{"compound": "yttrium oxyorthogermanate (Y2GeO5)", "space_group": "C2/c", "system": "biaxial ε∥ = +1.2%, (100) plane", "experiment": "Y2GeO5 (C2/c): b = 6.829 Å (300 K, powder XRD, on the paper's own axes); unstrained Y2GeO5 (phase not stated): density 4.83 g/cm³", "method": "DFT (PBEsol)", "a-axis lattice constant [Å]": 14.76, "cell parameter along the b axis [Å]": 6.881, "cell parameter along the c axis [Å]": 10.52, "crystal density [g/cm^3]": 4.847, "average nearest-neighbour interatomic distance [Å]": 1.921, "shortest Y–neighbor distance in the first coordination shell [Å]": 2.196}
{"compound": "Ir2PdPtSi4", "space_group": "Pm", "system": "biaxial ε∥ = -3.6%, (001) plane", "method": "r2SCAN meta-GGA", "DOS within ~0.2 eV of EF [states/eV per atom]": 0.133}
{"compound": "Cu3S2Se", "space_group": "P-6m2", "method": "DFT-LDA", "mean atomic volume [Å³/atom]": 17.1}
{"compound": "Mg2N2Sr", "space_group": "P-3m1", "method": "DFT (PBE)", "remark": "without LO-TO splitting", "highest Γ-point phonon frequency [cm-1]": 476}
{"compound": "SnGe2Si3N8", "space_group": "Pm", "method": "DFT (PBEsol)", "remark": "doubtful: it includes the strain energy of another functional's geometry", "ΔHf [eV atom⁻¹]": -0.52}
{"compound": "BCo3GdRu", "space_group": "P6/mmm", "method": "PBE+U", "largest local spin magnetic moment μ_spin [μB]": 6.940}
{"compound": "Fe2SSe", "space_group": "P4mm", "method": "PBE+D3(BJ)", "remark": "doubtful", "DOS within ~0.2 eV of EF [states/eV per atom]": 0.624, "average Fermi velocity [10⁵ m/s]": 2.757}
{"compound": "BaCs2S4Zr", "space_group": "P-3m1", "system": "pressure: 2 GPa", "method": "TPSS", "DOS within ~0.2 eV of EF [states/eV per atom]": 0.859}
{"compound": "ZrO2", "space_group": "P42/nmc", "method": "DFT-LDA", "lowest zone-center optical phonon frequency (negative if imaginary) [cm-1]": 143.8}
{"compound": "Rh2Cu3Al3", "space_group": "P-6m2", "method": "MACE-MPA-0 (machine-learned potential)", "mean atomic volume [Å³/atom]": 14.6}
{"compound": "β-quartz germanium dioxide", "experiment": "GeO2 (phase not stated): formation enthalpy -138.7 kcal/mol (crystalline)", "method": "DFT (PBE)", "ΔHf [eV atom⁻¹]": -1.56}
{"compound": "ordered Ge0.5Si2.5N4", "space_group": "Pm", "system": "biaxial ε∥ = -3%, (010) plane", "method": "HSE06+D3(BJ)", "calculated band gap Eg [eV]": 5.16}